Calculated properties

At the DFT-r2SCAN level, the trigonal PbSbAsO<sub>6</sub>(11-20) surface [P312, trigonal] (slab thickness = 7.8 Å) shows an electron affinity (EA) of 4.65 eV.
At the DFT (LDA) level, a 2D form of monoclinic ordered GeAs<sub>0.5</sub>P<sub>0.5</sub> [Cm, monoclinic] (1L nanosheet) (remark: doubtful) shows an ionization potential (IP) of 5.49 eV.
At the r²SCAN+rVV10 level, a neutral Te-on-Se antisite defect (site 1 of 3) in triclinic Sb<sub>4</sub>SSe<sub>3</sub>Te<sub>2</sub> [P1, triclinic] (vs. pure elements, 30 atoms/cell) (remark: doubtful: it includes the strain energy of another functional's geometry) shows an E<sub>form</sub> of 0.28 eV.
According to DFT-PBE, rhombohedral ordered InP<sub>0.5</sub>As<sub>0.5</sub> [R3m, rhombohedral] (biaxially strained by +3% in the (0001) plane ({111} in cubic notation)) has a cell length a of 4.412 Å and a cell length c of 20.74 Å.
According to rVV10, a 2D form of orthorhombic carbon [Fmmm, orthorhombic] (3-layer) has a WF of 4.32 eV. In the lab, C (graphene, P63/mmc) shows a work function of 4.39 eV (monolayer, threshold X-PEEM).
At the DFT-PBEsol level, a neutral Sn vacancy defect in a sheet of SnBiSbS<sub>4</sub> (simulation box of 28 atoms) shows a vertical height h between the lowest and highest atoms of 9.568 Å, a mean outward NN displacement Δr around the defect of -0.004 Å and a maximum change in position of a host atom of 0.252 Å.
According to DFT (LDA), a 2D form of rhombohedral AsSbSeTe<sub>2</sub> [R3m, rhombohedral] (2-layer) has an ionization potential (IP) of 5.03 eV.
According to DFT (LDA), orthorhombic Sn<sub>6</sub>SiGeO<sub>16</sub> [Pmmm, orthorhombic] has a density ρ of 6.703 g/cm^3, an average nearest-neighbor distance ⟨d<sub>NN</sub>⟩ of 1.922 Å, a cell length a of 6.188 Å, a b-axis lattice constant of 6.541 Å, a cell length c of 6.543 Å and an avg. distance from Ge to its 6 NNs of 1.909 Å.
At the r²SCAN+rVV10 level, substitutional Pb on the Al site (site 3 of 5) in trigonal GaAl<sub>5</sub>P<sub>3</sub>As<sub>3</sub> [P3m1, trigonal] (1/20 substitution) shows a ΔE<sub>sub</sub> of 2.73 eV.
According to DFT-r2SCAN, tetragonal Li<sub>2</sub>Sn<sub>5</sub> [P4/mbm, tetragonal] (remark: doubtful: it includes the strain energy of another functional's geometry) has an E<sub>f</sub> of -0.16 eV/atom.
At the WC level, rosiaite-type strontium metaantimonate shows a V/N of 14.8 Å³/atom. As measured, it has a volume of 14.35 Å³/atom (294 K, diffraction).
According to PET-OMat-S+D3(BJ) (machine-learned potential), a sheet of WMoO4 [Cm] (1 layer) has a cleavage energy of 0.40 J/m^2.